{"compound": "hexagonal W4Mo3N7", "space_group": "P-6m2, #187", "system": "P-6m2 order with 7% unlike pairs", "method": "r2SCAN", "DOS near E_F (about ±0.4 eV) [states/eV per atom]": 0.532, "energy difference ΔE with respect to the P-6m2 arrangement having 21% dissimilar-atom pairs [meV per atom]": 13.58}
{"compound": "RbLaTiO4", "space_group": "I4mm", "method": "PBEsol", "remark": "doubtful", "m_e* [m₀]": 0.95}
{"compound": "InP3O9", "space_group": "Cc", "system": "+1.6% biaxial strain in the (001) plane, other dimensions held", "experiment": "unstrained InP3O9 (phase not stated): band gap 5.6 eV", "method": "PBE0@PBE", "theoretical bandgap [eV]": 6.9}
{"compound": "trigonal ZrNb4TaN6", "space_group": "P3m1, #156", "method": "PBEsol", "formation enthalpy [eV atom⁻¹]": -1.3}
{"compound": "trigonal ordered Ga0.5Al0.5As", "space_group": "P3m1, #156", "system": "at 0.5 GPa", "method": "PBE+D3(BJ)", "m_e* [m₀]": 0.08}
{"compound": "orthorhombic PdNiAg2", "space_group": "Pmmm, #47", "system": "spins alternating (100) planes", "method": "PBEsol", "remark": "doubtful", "DOS near E_F (about ±0.4 eV) [states/eV per atom]": 1.005}
{"compound": "tetragonal ordered Sn1.5Ge0.5C", "space_group": "I-4m2, #119", "system": "+1% uniaxial strain along [110]", "method": "PBEsol", "volume per atom [A^3/atom]": 20}
{"compound": "Co2NiSi3", "space_group": "P-3m1", "method": "PET-OMat-S (machine-learned potential)", "formation enthalpy [eV atom⁻¹]": -0.4}
{"compound": "monoclinic TiPtSe4", "space_group": "P2/m, #10", "method": "rev-vdW-DF2", "DOS near E_F (about ±0.2 eV) [states/eV per atom]": 0.336}
{"compound": "hexagonal Ir2Si", "space_group": "P63/mmc, #194", "method": "PBEsol", "DOS near E_F (about ±0.2 eV) [states/eV per atom]": 0.485}
{"compound": "MoWB2", "space_group": "I41md", "method": "MACE-MPA-0 (machine-learned potential)", "volume per atom [A^3/atom]": 10}
{"compound": "orthorhombic Fe3NiB2", "space_group": "Fmm2, #42", "system": "-1% uniaxial strain along [001]", "method": "PBEsol", "maximum first-shell Fe–neighbour separation r_max [angstrom]": 2.663, "mean lateral strain ε_lat [%]": 0.326}
{"compound": "cubic Er2Fe8Co13B6", "space_group": "Fm-3m, #225", "method": "PBE", "volume per atom [A^3/atom]": 11}
{"compound": "orthorhombic Mn6Pt5Co", "space_group": "Pmmm, #47", "method": "PET-OMat-S (machine-learned potential)", "softest optical mode frequency at q = 0 (negative if unstable) [cm^-1]": 65.40}
{"compound": "trigonal Al4B2N3As3", "space_group": "P3m1, #156", "method": "rev-vdW-DF2", "a-axis lattice constant [angstrom]": 2.977, "c lattice constant [angstrom]": 21.29, "ρ [g/cm^3]": 4.026, "average distance from each atom to its closest neighbor [angstrom]": 2.015}
{"compound": "rutile CrO2", "space_group": "P42/mnm", "system": "+1.5% uniaxial strain along [001]", "method": "PBEsol", "DOS near E_F (about ±0.2 eV) [states/eV per atom]": 0.243, "electron spin polarization in an energy window around E_F [%]": 100, "maximum local spin moment [Bohr magnetons]": 1.720, "strain energy E_s [meV per atom]": 2.321, "longitudinal stress in uniaxial tension (+) or compression (−) [GPa]": 5.515}
{"compound": "B1 titanium carbide", "experiment": "volume 10.13 Å³/atom (diffraction)", "method": "PBEsol", "volume per atom [A^3/atom]": 10}
{"compound": "hexagonal TaWSe4", "space_group": "P-6m2, #187", "system": "+0.5% biaxial strain in the (0001) plane", "method": "PBE+D3(BJ)", "volume per atom [A^3/atom]": 21}
{"compound": "orthorhombic ordered AlP0.5As0.25Sb0.25", "space_group": "Pmm2, #25", "system": "+3% uniaxial strain along [001]", "method": "SevenNet-0 (machine-learned potential)", "strain energy E_s [meV per atom]": 4.336, "longitudinal stress in uniaxial tension (+) or compression (−) [GPa]": 2.037}
{"compound": "hexagonal Ag4In", "space_group": "P-6m2, #187", "system": "+1.2% biaxial strain in the (0001) plane", "method": "PBEsol", "remark": "doubtful", "DOS near E_F (about ±0.2 eV) [states/eV per atom]": 0.253}
{"compound": "trigonal ordered HgSe0.5Te0.5", "space_group": "P3m1, #156", "method": "PBE0", "remark": "doubtful: the cells may be in different spin or electronic states, so their differences needn't come from the stated change", "theoretical E_g^dir [eV]": 0.641}
{"compound": "trigonal W2Si3C5", "space_group": "P3m1, #156", "method": "PBEsol", "volume per atom [A^3/atom]": 11}
{"compound": "trigonal Zn3SeTe2", "space_group": "P3m1, #156", "method": "LDA", "remark": "without LO-TO splitting", "highest phonon wavenumber at q = 0 (without LO–TO splitting) [cm^-1]": 225}
{"compound": "tetragonal KNa2AuO2", "space_group": "I4mm, #107", "method": "PBE+D3(BJ)", "remark": "doubtful", "softest optical mode frequency at q = 0 (negative if unstable) [cm^-1]": -140.4}
{"compound": "Ga5AsSb4", "space_group": "Imm2", "method": "PBE", "volume per atom [A^3/atom]": 29}
{"compound": "AlBN2", "space_group": "P3m1", "system": "at 1.5 GPa", "method": "PBE+D3(BJ)", "remark": "doubtful", "DOS near E_F (about ±0.4 eV) [states/eV per atom]": 0.249}
{"compound": "hexagonal YSeH", "space_group": "P-6m2, #187", "method": "PET-OMat-S (machine-learned potential)", "volume per atom [A^3/atom]": 17}
{"compound": "trigonal ReW3Se4Te4", "space_group": "P3m1, #156", "method": "LDA", "remark": "doubtful: it includes the strain energy of another functional's geometry", "formation enthalpy [eV atom⁻¹]": -0.1}
{"compound": "orthorhombic GaAlNAs", "space_group": "Pmm2, #25", "system": "+1.5% uniaxial strain along [100]", "method": "LDA", "volume per atom [A^3/atom]": 16}
{"compound": "hcp potassium", "space_group": "P63/mmc, #194", "experiment": "K (Im-3m): volume 71.77 Å³/atom (66 K, diffraction)", "method": "PBE", "volume per atom [A^3/atom]": 63}
{"compound": "B2 RuAl", "space_group": "Pm-3m", "method": "PBE", "DOS near E_F (about ±0.2 eV) [states/eV per atom]": 0.816, "average band velocity magnitude at E_F [10⁵ m/s]": 5.364}
{"compound": "monoclinic magnesium titanate", "space_group": "C2/m, #12", "experiment": "MgTiO3 (ilmenite structure, R-3): longitudinal speed of sound 8.38 km/s (polycrystal)", "method": "PBEsol", "directionally averaged hole effective mass (harmonic mean) [m₀]": 2.151, "G_H [GPa]": 67.77, "isotropic Young's modulus in the Voigt–Reuss–Hill (VRH) scheme [GPa]": 177.8, "Poisson's ratio ν_H in the Hill approximation": 0.312, "polycrystalline longitudinal elastic wave velocity v_l [km s⁻¹]": 8.040}